DFT-PBE gives rhodium silicide [P21/c, No. 14] an average volume per atom of 13 Å3/atom. In experiments on it, the volume is 13.04 Å³/atom (diffraction).
DFT-PBEsol predicts that ordered Sn0.5Ge0.5O2 [F-43m, No. 216] has a calculated E_gap of 1.7 eV.
SCAN predicts that a 2D slab of PtSnS4 has a VBM depth below vacuum of 6.4 eV.
DFT (LDA) gives a 2D slab of tantalum(IV) sulfide a D(E) averaged from about 0.2 eV below to about 0.2 eV above E_F of 0.697 states/eV per atom.
DFT (LDA) gives Bi7As3 [Cm, No. 8] an incompressibility of 43 GPa.
DFT-r2SCAN predicts that ordered Sn0.625Ge0.375O [Imm2, No. 44] ((001) plane strained biaxially by +0.75%) has a reciprocal of the direction-averaged inverse hole effective mass of 1.600 m_e.
HSE03 gives CdSc2S4 [I-4] (on the lattice of CdAl2S4) a calculated minimum direct band gap of 3.393 eV. In experiments on unstrained CdSc2S4 (spinel, Fd-3m), the optical gap is 2.3 eV (optical absorption).
DFT-PBE predicts that Cs6CdZnBr10 [I-42m] (+3% biaxial strain in the (001) plane) has a strain perpendicular to the (001) plane of -2.942 %.